Compound & Symmetry & System & Theory & Remark & Result & measured \\
\hline
Sc3AlC3 & #51 & - & r2SCAN+rVV10 & - & rigidity modulus 67 GPa; Young's modulus (Y) 165 GPa & - \\
La2MgMoO6 & #2 & - & r2SCAN+U & - & rigidity modulus 65 GPa; Young's modulus (Y) 172 GPa & - \\
PbSc2O2 & I4/mmm & - & r2SCAN+rVV10 & - & total magnetic moment per atom 0.00 μ_B/atom & - \\
hafnium orthosilicate (HfSiO4) & #141 & (100) surface & r2SCAN+rVV10 & - & electron affinity Eea calculated with a semilocal XC functional 2.31 eV; E_vac − E_VBM (semilocal DFT) 8.33 eV & - \\
ScHfGaGe3 & #38 & - & DFT (r2SCAN) & - & calculated density 7.89 g cm⁻³; energy above the lowest-energy combination of other phases 25 meV per atom; E_coh per atom 4.68 eV/atom; density of states at the Fermi energy 0.37 per eV per atom & - \\
SrSbO2Cl & #63 & - & hybrid DFT (HSE06) & - & computed direct gap Eg^dir 4.33 eV & - \\
Hf4ON & #14 & (10-1) surface & r2SCAN+rVV10 & - & surface energy σ 2.46 J/m^2 & - \\
zinc-blende CdS & F-43m & interstitial Al & the study of a defect (r2SCAN, against HSE06's band edges) & - & E_f(defect) at EF = (EV + EC)/2 for the most favorable chemical potentials 0.55 eV; ΔEf of the interstitial (EF at mid-gap, μ of the pure element) -0.29 eV & - \\
BiAsO4 & C2/c & - & DFT (r2SCAN) & - & atomic volume 13.8 Å³ per atom & BiAsO4 (P21/c): volume = 13.35 Å³/atom (diffraction) \\
BiAl7Te16O44 & #1 & - & r2SCANh & - & computed bandgap 3.71 eV & - \\
Y7Cu16TiO32 & #1 & - & r2SCAN+U & - & incompressibility 175 GPa & - \\
GdPd3 & Pm-3m & - & DFT (r2SCAN) & - & calculated density 11.36 g cm⁻³; energy above the lowest-energy combination of other phases -157 meV per atom; E_coh per atom 4.93 eV/atom; density of states at the Fermi energy 0.27 per eV per atom & - \\
schreibersite (triiron phosphide) & - & - & DFT (r2SCAN) & - & ΔHf -0.26 eV/atom & formation enthalpy = -39 kcal/mol (298 K) \\
Hf2Ir6H & #225 & - & DFT (r2SCAN) & - & calculated density 20.13 g cm⁻³; energy above the lowest-energy combination of other phases 9 meV per atom; E_coh per atom 7.17 eV/atom; density of states at the Fermi energy 0.39 per eV per atom & - \\
Ca3GeN & Pm-3m & - & DFT (r2SCAN) & - & ΔHf -0.87 eV/atom & - \\
Ca3Co16AlO32 & #5 & - & r2SCAN+U & - & ΔHf -1.42 eV/atom & - \\
Mn3Zn5 & #65 & - & DFT (r2SCAN) & the magnetic order is undecided & total magnetic moment per atom 0.46 μ_B/atom & - \\
Tm5Te8 & #12 & Va_Te[0] center & r2SCAN+rVV10 & 4f moments left out & net magnetic moment of the vacancy supercell relative to the pristine supercell 0.00 μB & - \\
PtSi3P2 & #1 & - & DFT (r2SCAN) & - & total magnetic moment per atom 0.00 μ_B/atom & - \\
Tb3Se4 & #220 & - & r2SCAN+rVV10 & 4f moments left out & total magnetic moment per atom 0.00 μ_B/atom & - \\
β-InSe & P63/mmc & interstitial Cl & r2SCAN+rVV10, against HSE06's band edges & - & EC − ED 0.06 eV; defect acceptor level above the valence band edge 1.14 eV; ionisation energy of the defect's deepest level with respect to the closer band edge 0.06 eV & - \\
TaPd23Sb12Te12 & #146 & - & DFT (r2SCAN) & - & rigidity modulus 27 GPa; Young's modulus (Y) 76 GPa & - \\
Ga4Al2O9 & C2/m & (100) surface & DFT (r2SCAN) & - & VBM depth below vacuum 7.16 eV & - \\
Ca2Zr7O16 & R-3 & - & hybrid DFT (HSE06) & - & computed direct gap Eg^dir 5.62 eV; computed band gap with SOC 5.49 eV & - \\